Calculated properties

## Fe3Ni2Pd4Si3 (P-3m1), on the lattice of Fe3Co4Ni2Si3
DFT-PBE results
spin polarisation of the electronic states near the Fermi level: -46.94 %
maximum atom-resolved spin moment: 2.140 μB

## Mo3Re7 (P3m1), at 5 GPa
DFT-PBEsol results
DOS near E_F (about ±0.2 eV): 0.972 states/eV per atom

## O4Sn3Zn (P4mm)
r²SCAN+rVV10 results
calculated E_g^dir: 1.924 eV

## Ge5Si4Sn (Cm)
GFN1-xTB (tight binding) results
remark: doubtful
conduction-band effective mass: 0.34 m₀

## C15 Co2Ta (Fd-3m), +3.6% uniaxial strain along [001]
DFT-PBE results
crystal density: 12.82 g/cm³
mean nearest-neighbor separation: 2.495 Å
smallest first-neighbour distance of cobalt: 2.355 Å
maximum distance from Co to its first-shell neighbors: 2.411 Å
strain averaged over the two transverse directions: -1.059 %
lab value: unstrained Co2Ta (α, MgZn2 type, P63/mmc): density 12.73 g/cm³ (X-ray density, X-ray diffraction)

## AlCu3In2O6 (C2/m), +1% uniaxial strain along [100]
DFT-PBEsol results
calculated energy band gap: 0.61 eV

## Co3Ta (R-3m), at 5 GPa
DFT-PBEsol results
cell parameter a: 5.059 Å
unit-cell parameter c: 18.40 Å
crystal density: 13.11 g/cm³
mean nearest-neighbor separation: 2.444 Å
smallest first-neighbour distance of cobalt: 2.387 Å
maximum distance from Co to its first-shell neighbors: 2.672 Å
lab value: Co3Ta (α, Cu3Au type, Pm-3m) at ambient pressure: density 12.25 g/cm³ (X-ray density, metastable phase, X-ray diffraction); Co3Ta (R-3m) at ambient pressure: a = 5.186, c = 18.87 Å (diffraction)

## HfO7SiY2 (Cm), -0.5% uniaxial strain along [001]
DFT (LDA) results
cell parameter a: 6.746 Å
b-axis lattice constant: 9.090 Å
unit-cell parameter c: 5.097 Å
crystal density: 5.366 g/cm³
mean nearest-neighbor separation: 1.839 Å
smallest first-neighbour distance of silicon: 1.629 Å